compound	space group	system	experiment	theory	remark	result
WMoS3Se	Pm	free-standing 2D crystal, 2 layers	-	PET-MAD-S 1.6+D3(BJ) (machine-learned potential)	-	cleavage energy 0.5 J m⁻²
CdIn6As4Sb3	P1	close pair	-	r²SCAN	-	lattice constant a 7.696 angstrom; lattice constant b 11.74 angstrom; lattice constant c 11.77 angstrom; shortest Cd–Cd distance 4.188 angstrom
rock-salt HfN	-	B-on-N substitution (BN), 1 in 16	-	GGA-PBE	-	lattice constant a 4.565 angstrom; average nearest-neighbor distance at the 6-coordinate dopant site 2.276 angstrom; change in cell volume per atom 1.149 %
ordered Ge0.625Si0.375	P1	-	-	GGA-PBEsol	-	lattice constant a 3.952 angstrom; lattice constant b 6.837 angstrom; lattice constant c 6.843 angstrom
CoPt2Ni(110) surface	Pmmm	6.4 Å film	-	PW91	doubtful: it includes the strain energy of another functional's geometry	surface energy σ 1.9 J m⁻²
B2S2Te	I4_1md	As-on-S substitution (AsS), 1 in 12	-	GGA-PBE	doubtful	total spin moment m_s of the cell 0.334 μ_B; largest single-site spin moment (m_max) 0.042 μ_B
ordered CoAs0.5Sb0.5	Cm	-	-	r²SCAN	doubtful: it includes the strain energy of another functional's geometry	enthalpy of formation -0.1 eV per atom
cubic BaSnO3	-	-	bulk modulus = 178 GPa (cubic perovskite, powder, high-pressure x-ray diffraction)	r²SCAN	-	compression modulus 158 GPa